Simulation summary

orthorhombic NpH$_2$Br$_6$ (Pnnm)
functional: r2SCAN+rVV10
formation energy: -0.98 eV atom⁻¹

rhombohedral Cs$_4$PtAs$_2$ (R$\bar{3}$m)
functional: r2SCAN+rVV10
theoretical E$_g$^dir: 0.54 eV
theoretical E$_g$^SOC: 0.35 eV

La6CuZn5 (Immm)
functional: DFT (r2SCAN)
mean atomic volume: 26.1 Å3/atom

orthorhombic SrAgScTe$_3$ (Pnma)
functional: r2SCAN+rVV10
effective mass of electrons: 0.84 m_e

monoclinic K$_2$MnPO$_3$F$_4$ (P2$_1$/c)
functional: r2SCAN+U
⟨V$_{Bader}$⟩(K): 20.4 Å³
⟨V$_{Bader}$⟩(Mn): 7.6 Å³
⟨V$_{Bader}$⟩(P): 2.8 Å³
⟨V$_{Bader}$⟩(O): 17.2 Å³
⟨V$_{Bader}$⟩(F): 15.7 Å³

monoclinic BaAu$_2$In$_5$ (C2/m)
functional: DFT (r2SCAN)
ρλ product along the least favorable axis: 23.7 ×10⁻¹⁶ Ω m²

rhombohedral BaSrNH (R3m)
functional: hybrid DFT (HSE06)
theoretical E$_g$: 2.58 eV

triclinic CdC$_{12}$N$_2$H$_{10}$Br$_2$ (P$\bar{1}$)
functional: r2SCAN+rVV10
effective mass of electrons in the layer plane: 6.3 m_e
electron density-of-states effective mass: 9.9 m_e
electron effective density of states (Nc) at 300 K: 7.8e+20 cm^-3
energy difference between the first and second conduction bands: 1.35 eV
valence-band hole effective mass: 2.0 m_e
in-plane hole mass: 1.4 m_e

tetragonal LaMgCuGa$_2$ (I$\bar{4}$m2)
functional: DFT (r2SCAN)
number of electrons in occupied 5d states per La atom: 2.2
band center ε_5d − E$_F$ of occupied La states: -1.88 eV
number of electrons in occupied 4f states per La atom: 0.1
band center ε_4f − E$_F$ of occupied La states: -1.34 eV
number of electrons in occupied 3d states per Cu atom: 9.7
band center ε_3d − E$_F$ of occupied Cu states: -2.76 eV

tetragonal La$_4$Cu$_2$O (I4/mmm)
functional: DFT (r2SCAN)
remark: metallic, and in good metals electrons carry most of the heat
Pugh's ductility index (B/G): 2.81
longitudinal wave speed c$_L$: 3.79 km s⁻¹
shear wave velocity: 1.86 km s⁻¹
average sound velocity: 2.09 km s⁻¹
Debye temperature (Θ$_D$): 211 K
minimum lattice thermal conductivity: 0.48 W m⁻¹ K⁻¹

monoclinic La$_4$Bi$_2$N$_2$Se (C2/m)
functional: r2SCAN+rVV10
Im ε$_{inter}$ at ħω = 3 eV: 11
Im ε$_{inter}$ at ħω = 5 eV: 8.0

cubic Nb$_6$SnSb (Pm$\bar{3}$)
functional: DFT (r2SCAN)
Im ε$_{inter}$ at ħω = 0.5 eV: 78
Im ε$_{inter}$ at ħω = 0.75 eV: 51
Im ε$_{inter}$ at ħω = 1 eV: 39
Im ε$_{inter}$ at ħω = 1.25 eV: 40
Im ε$_{inter}$ at ħω = 1.5 eV: 38
Im ε$_{inter}$ at ħω = 2 eV: 26

hexagonal Sr$_2$NiPdP$_2$ (P$\bar{6}$m2)
functional: DFT (r2SCAN)
number of electrons in occupied 3d states per Ni atom: 9.0
band center ε_3d − E$_F$ of occupied Ni states: -1.38 eV
number of electrons in occupied 4d states per Pd atom: 9.4
band center ε_4d − E$_F$ of occupied Pd states: -3.38 eV
number of electrons in occupied 3p states per P atom: 4.3
band center ε_3p − E$_F$ of occupied P states: -2.86 eV

rhombohedral KTl$_2$InCl$_6$ (R$\bar{3}$)
functional: r2SCAN+rVV10
electric field gradient V$_{zz}$ at In: -0.019 ×10²¹ V/m²
η$_Q$(In): 0.00
abs(C$_Q$) for In: 0.348 MHz
highest pure quadrupole resonance frequency of indium: 0.058 MHz
electric field gradient V$_{zz}$ at Cl: 9.93 ×10²¹ V/m²
η$_Q$(Cl): 0.17

monoclinic cobalt dioxide (C2/m)
functional: r2SCAN+U+rVV10
mean atomic volume: 9.9 Å3/atom
experimental value: CoO2 (Cm): volume 10.12 Å³/atom (diffraction)

LaTcSiN (P4/nmm)
functional: DFT (r2SCAN)
abs(C$_Q$) for N: 0.087 MHz
highest pure quadrupole resonance frequency of nitrogen: 0.065 MHz

KZnRuCl6 (P312)
functional: r2SCAN+rVV10
distance between the nearest ruthenium and chlorine atoms: 2.37 Å
distance between the nearest zinc and chlorine atoms: 2.45 Å
distance between the nearest potassium and chlorine atoms: 3.07 Å

Sr3Pd2Ga3 (Cmcm)
functional: DFT (r2SCAN)
ρλ product along the least favorable axis: 78.6 ×10⁻¹⁶ Ω m²

cubic La$_{12}$Co$_6$In (Im$\bar{3}$)
functional: DFT (r2SCAN)
mean net atomic charge of La from Bader analysis: 0.86 e
mean net atomic charge of Co from Bader analysis: -1.33 e
mean net atomic charge of In from Bader analysis: -1.75 e

trigonal CsNaPbCl$_6$ (P312)
functional: r2SCAN+rVV10
energy above the convex hull: 69 meV atom⁻¹
E$_{coh}$ per atom: 2.95 eV atom⁻¹
density: 3.05 g/cc
formation energy per atom including spin-orbit coupling: -1.494 eV atom⁻¹

monoclinic C$_6$H$_4$Cu$_2$N$_4$S$_2$ (P2$_1$/c)
functional: hybrid DFT (HSE06)
theoretical E$_g$: 2.06 eV

Y2PdGe3 (Fmmm)
functional: DFT (r2SCAN)
Im ε$_{inter}$ at ħω = 3 eV: 16
Im ε$_{inter}$ at ħω = 5 eV: 8.4

orthorhombic Ag$_2$CuF$_5$ (Pbam)
functional: DFT (r2SCAN)
magnetic polarization J: 0.24 T
spin polarization ratio at the Fermi level: -100 %

Li2PbSnCl8 (P-1)
functional: r2SCAN+rVV10
electric field gradient V$_{zz}$ at Li: 0.082 ×10²¹ V/m²
η$_Q$(Li): 0.64
abs(C$_Q$) for Li: 0.079 MHz
highest pure quadrupole resonance frequency of lithium: 0.042 MHz
electric field gradient V$_{zz}$ at Pb: 22.1 ×10²¹ V/m²
η$_Q$(Pb): 0.98